Calculated properties

| compound | symmetry | functional | volume [Å³/atom] | measured |
|---|---|---|---|---|
| tetragonal KCo2Sn2 | I4/mmm | r2SCAN | 22.2 | - |
| cubic Cs3AlF6 | Fm-3m | r2SCAN | 19.9 | volume 20.26 Å³/atom (diffraction) |
| triclinic Mn2FeO2(AsO4) | P-1 | r2SCAN+U | 12.0 | - |
| hexagonal Mn4Bi3As | P-6m2 | r2SCAN | 22.7 | - |
| orthorhombic NaAlGeO4 | Pmc21 | r2SCAN | 9.2 | - |
| CsSmO2 | P63/mmc | r2SCAN | 19.6 | volume 19.49 Å³/atom (diffraction) |
| KNi2P2 | I4/mmm | r2SCAN | 18.5 | - |
| monoclinic CuNiS6 | P2/m | r2SCAN+rVV10 | 16.9 | - |
| AgBrF4 | I4/mcm | r2SCAN | 15.2 | - |
| rhombohedral MgCN2 | R-3m | r2SCAN | 10.8 | - |
| rhombohedral RbNbF6 | R-3 | r2SCAN | 16.2 | - |
| orthorhombic Y3Pt2Sn3 | Cmcm | r2SCAN | 23.4 | - |
| cubic LiZrCoSn | F-43m | PBE | 15.6 | - |
| tetragonal Cs2Hg2MnS4 | I-4 | PBE | 37.6 | - |
| FeNbVO6 | P42nm | r2SCAN+U | 10.7 | - |
| orthorhombic Sr2CdAs2 | Cmc21 | r2SCAN+rVV10 | 28.5 | volume 28.52 Å³/atom (150 K, diffraction) |